NaYbO2 (R-3m) | HSE06 hybrid DFT (remark: 4f levels left out) | calculated min. direct gap 5.881 eV [lab value: band gap 4.5 eV (optical absorption)]
TiSn3S8 (#166), -2% biaxial strain in the (11-20) plane | PBEsol0 | calculated min. direct gap 1.932 eV
C10HgMn2O10 (P-1), +4.5% biaxial strain in the (010) plane, other dimensions held | optB86b-vdW+U | calculated min. direct gap 2.810 eV
Lu2Si2O7 (#12), at 3 GPa | r2SCAN meta-GGA | calculated min. direct gap 5.359 eV [lab value: Lu2Si2O7 (C2/m) at ambient pressure: optical gap 7.15 eV (10 K, exciton peak in synchrotron VUV luminescence excitation)]
K6GaBAs4 (#5) | r2SCAN meta-GGA | calculated min. direct gap 1.851 eV
YScGa2O6 (#147) | DD-RSH-CAM | calculated min. direct gap 5.883 eV
Li5NI2 (#71), on the lattice of Li5NBr2 | r2SCAN meta-GGA | calculated min. direct gap 2.663 eV
ordered CsCuCdSe1.5S0.5 (#8), +1.5% uniaxial strain along [100] | vdW-DF-C09 | calculated min. direct gap 1.867 eV
C10H8BCl2N2 (P-1), at 1 GPa | HLE17 | calculated min. direct gap 0.209 eV
UH2O4 (#64), +3% biaxial strain in the (100) plane | HSE06 hybrid DFT | calculated min. direct gap 4.043 eV | directional harmonic mean hole mass ⟨1/m_h*⟩⁻¹ 1.378 m_e
HgSe (#154), +0.8% uniaxial strain along [1-100] | r2SCAN meta-GGA | calculated min. direct gap 1.311 eV [lab value: unstrained HgSe (F-43m): band gap 0.0 eV (zero-gap material)]
InAlTeSe2 (#8) | HSE12s | calculated min. direct gap 1.056 eV | directional harmonic mean hole mass ⟨1/m_h*⟩⁻¹ 0.581 m_e